We ran PET-OMat-S (machine-learned potential) on the (010) surface plane of HfWO<sub>4</sub> in Cmmm (13.9 Å thick film) and found that its surface formation energy is 1.08 J m-2.

When the (010) surface plane of ordered Hf<sub>0.5</sub>Zr<sub>0.5</sub>O<sub>2</sub> in P2<sub>1</sub>/m (7.1 Å thick film) is calculated with PBE (remark: doubtful: it includes the strain energy of another functional's geometry), the surface formation energy is 1.05 J m-2.

When a Co dopant on a Ni site (Co<sub>Ni</sub>) in Fe<sub>2</sub>PtNi in Cmmm (Co doping level: 12.5%) is calculated with PBE, the unit-cell parameter a is 5.219 angstrom, the b-axis lattice constant is 7.378 angstrom, the c-axis lattice parameter is 2.657 angstrom, the avg. dopant–NN distance (12 neighbors) is 2.621 angstrom and the ΔV<sub>atom</sub>/V<sub>atom</sub> is 0.139 %.

When the (100) surface plane of θ-aluminum(III) oxide (17.4 Å thick film) is calculated with PBE, the ionisation energy is 6.84 eV.

When the (001) surface plane of NiAsSe in P2<sub>1</sub>3 (5.9 Å thick film) is calculated with PBE, the electronic density of states near the Fermi level (within about 0.2 eV) is 0.801 states/eV per atom.

When the (11-20) surface of PtCuAl4 in R-3m (6.2 Å film) is calculated with r2SCAN+SOC, the work function φ is 4.54 eV.

When ordered Ga<sub>0.5</sub>Al<sub>1.5</sub>O<sub>3</sub> in R3 is calculated with HSE06, the calculated largest spacing between adjacent energy levels near the Fermi level is 6.377 eV and the calculated HOMO-LUMO energy gap ΔE<sub>HL</sub> is 6.377 eV. Measurements on Ga0.5Al1.5O3 (alloy, R-3c) find a band gap of 7.88 eV (film, XPS energy-loss onset).

When Sn (elemental tin) in I4/mmm is calculated with r2SCAN, the elastic modulus C<sub>44</sub> is 20.74 GPa.

When a neutral Si vacancy in Ge3Si3N8 in R-3m (28-atom cell) is calculated with PBEsol, the calculated HOMO-LUMO energy gap ΔE<sub>HL</sub> is 0.000 eV.

When the (001) surface of W2MoSi6 in C222 (6.6 Å film) is calculated with r2SCAN, the surface formation energy is 2.18 J m-2.

We ran LDA on Sb substituting for S (next to 3 Ga) in InGaSSe in P3m1 (12.5% Sb) (remark: doubtful: the moment doesn't fit the electron count, so bands are partly filled on this k-mesh) and found that its net spin magnetisation per cell is 0.550 Bohr magnetons and its maximum site-projected spin moment is 0.060 Bohr magnetons.

We ran LAK on the (100) surface plane of ordered InTe<sub>0.5</sub>S<sub>0.5</sub> in Pmn2<sub>1</sub> (8.4 Å thick film) (remark: doubtful: it includes the strain energy of another functional's geometry) and found that its surface formation energy is -0.03 J m-2.

When the (001) surface plane of Pt<sub>3</sub>Pd<sub>2</sub> in C2/m (8.7 Å thick film) is calculated with PBEsol, the electronic density of states near the Fermi level (within about 0.2 eV) is 1.746 states/eV per atom.

When IrO<sub>2</sub> (iridium(IV) oxide) in P4<sub>2</sub>/mnm is calculated with LDA, the electronic density of states near the Fermi level (within about 0.4 eV) is 0.466 states/eV per atom.

When a neutral W monovacancy (V<sub>W</sub>) (site 2 of 2) in ordered W<sub>0.75</sub>Mo<sub>0.25</sub>Si<sub>2</sub> in P2/m (24-atom simulation cell) is calculated with r2SCAN, the electronic density of states near the Fermi level (within about 0.4 eV) is 0.090 states/eV per atom.

We ran PBE on MnCoSeTe in P3m1 and found that its V/N is 18.7 Å^3/atom.